Calculated properties

- HfPtAl in P31m, neutral Pt vacancy (next to 6 Al and 3 Hf), 27-atom cell, from the pure elements: r2SCAN ΔE$_{f}$ 3.67 eV
- ordered In$_{0.25}$Ga$_{0.75}$Se, Ge replacing Ga (site 3 of 3) in a sheet, sublattice concentration 1/12: HSE06 calculated width of the largest electronic gap close to E$_{F}$ 1.896 eV, calculated occupied-unoccupied gap 0.000 eV
- AlAsO$_{4}$ in P2$_{1}$: HSE06 calculated direct band gap 6.301 eV
- GaCsSe$_{2}$ in C2/c, neutral Cs vacancy, cell size N$_{atoms}$ = 32: PBEsol0 (remark: doubtful: the k-mesh, or the interpolation on it, may be too coarse) calculated width of the largest electronic gap close to E$_{F}$ 3.228 eV
- Ni$_{4}$CaSi$_{6}$ in I$\bar{4}$2m: r2SCAN+rVV10 cell volume per atom 13.9 Å³/atom
- AlHf$_{6}$As$_{2}$ in P$\bar{6}$2m: PET-OMat-S (machine-learned potential) heat of formation -0.58 eV/atom
- Ga$_{6}$Ni$_{4}$Y in P$\bar{6}$m2, neutral Ni vacancy (9-fold site), cell size N$_{atoms}$ = 33: HSE06 average DOS within approximately ±0.4 eV of the Fermi level 0.289 states/eV per atom
- hexagonal WC: HSE12 average DOS within approximately ±0.4 eV of the Fermi level 0.081 states/eV per atom
- SrAg2GeSi in I4mm, As incorporated on the Si sublattice, 1 in 5: BEEF-vdW average DOS within approximately ±0.4 eV of the Fermi level 0.297 states/eV per atom
- InCu$_{2}$BaSe$_{2}$S$_{2}$ in Fmm2: LDA (remark: doubtful: it includes the strain energy of another functional's geometry) heat of formation -0.74 eV/atom
- (100)-oriented Pd$_{2}$La$_{2}$Te surface in P4/mbm, thickness t = 7.8 Å: r2SCAN (remark: doubtful: it includes the strain energy of another functional's geometry) specific surface energy 1.01 J/m2
- NaCeSe2 in R-3m: HSE06 max. atomic spin moment m$_{s}$ 0.988 Bohr magnetons
- enargite-type Cu$_{3}$SbS$_{4}$, Rh replacing Cu (site 2 of 2), sublattice concentration 1/12: HSE06 (remark: doubtful: the average over energy may be far from the value at the Fermi level itself, and can even change the other way) average DOS within approximately ±0.4 eV of the Fermi level 0.135 states/eV per atom
- HfTiIr4Zn2 in P4/mmm, neutral Zn vacancy (site 1 of 2), 32-atom cell, from the pure elements: PBEsol ΔE$_{f}$ 2.28 eV
- Sn$_{2}$MnO$_{2}$Cl$_{2}$ in C2/m, free-standing 2D crystal, N = 2 layers: rVV10 (remark: not the ground state) ionization potential 4.81 eV
- RbKPtTe2 in Imm2, Na substituting for Rb, 1 in 8: r2SCAN+rVV10+SOC (remark: doubtful: it includes the strain energy of another functional's geometry) substitution energy E$_{sub}$ 0.57 eV
- ordered NbSe$_{1.5}$Te$_{0.5}$ in P$\bar{6}$m2, Cl replacing Te, sublattice concentration 1/6: r2SCAN (remark: doubtful: it includes the strain energy of another functional's geometry) substitution energy E$_{sub}$ -1.66 eV
- SnIrSe$_{4}$ in C2/m, free-standing 2D crystal, 1 layer thick: LDA work function φ 5.89 eV
- Ca$_{6}$Ge$_{2}$O in P2$_{1}$/c: PBE0-1/3 calculated width of the largest electronic gap close to E$_{F}$ 1.928 eV, calculated occupied-unoccupied gap 1.928 eV
- (11$\bar{2}$0)-oriented Zn$_{2}$HgS$_{3}$ surface in R3m, thickness t = 5.8 Å: HSE06 average nearest-neighbor distance 2.318 Å, slab thickness d between the centres of the outermost atoms 4.524 Å, minimum atomic pair distance r$_{min}$ 2.247 Å
- SrPtAs, (11-20) film, about 11 Å thick (on the ordered crystal's own axes), with Ca for the outermost Sr: PBEsol work function φ 4.13 eV
- (110)-oriented pyrite-type MgO$_{2}$ surface, thickness t = 5.1 Å: HSE06 calculated band gap E$_{g}$ 3.84 eV [expt.: MgO2 (Pa-3): optical gap = 4.41 eV (nanostructure, UV-Vis absorption)]
- Ba2N6BrCl in Pm: mBEEF energy at which optical absorption first reaches 10 per micrometre 5.009 eV, optical reflectance for 589 nm light 9.814 %, n(589 nm) 1.912, extinction coefficient at 589 nm 0.000, n(193 nm) 0.925, extinction coefficient at 193 nm 0.974
- SnPtLu in P$\bar{6}$2m: r2SCAN unit-cell parameter a 7.402 Å, unit cell dimension c 3.944 Å, ρ 13.01 g/cm3, average nearest-neighbor distance 2.839 Å, minimum atomic pair distance r$_{min}$ 2.763 Å [expt.: a = 7.382, c = 3.902 Å (Fe2P type)]
- (100)-oriented Cu$_{2}$SrSi$_{2}$ surface in I4/mmm, thickness t = 4.1 Å: HSE06 average DOS within approximately ±0.2 eV of the Fermi level 0.554 states/eV per atom
- (100)-oriented MgCs$_{2}$I$_{4}$ surface in I4/mmm, thickness t = 8.7 Å: PBEsol ionization potential 5.07 eV
- hcp Ba: optB88-vdW average DOS within approximately ±0.2 eV of the Fermi level 1.379 states/eV per atom, avg. Fermi velocity v$_{F}$ 2.779 10⁵ m/s
- Rh$_{2}$TaMg in P4/mmm, Nb replacing Ta, sublattice concentration 1/8: PET-OMAD-S (machine-learned potential) substitution energy E$_{sub}$ 0.22 eV
- ReMn$_{3}$O$_{6}$ in P2$_{1}$/c: PBEsol (remark: not the ground state; doubtful) aggregate compressional wave velocity V$_{P}$ 5.826 km/s, aggregate shear-wave velocity V$_{S}$ 2.722 km/s, elastic-constant Debye temperature T$_{D}$ 425.4 K
- In6N3PAs2 in P31m, (10-10) surface, 11.5 Å film: N12 (remark: doubtful: it includes the strain energy of another functional's geometry) specific surface energy 0.08 J/m2
- W$_{3}$TaS$_{2}$Se$_{6}$ in P$\bar{6}$m2: r2SCAN+D3(BJ) average DOS within approximately ±0.4 eV of the Fermi level 0.169 states/eV per atom
- SrGeN2 in P21/c, (001) surface, 10.5 Å film: r2SCAN calculated direct band gap 1.835 eV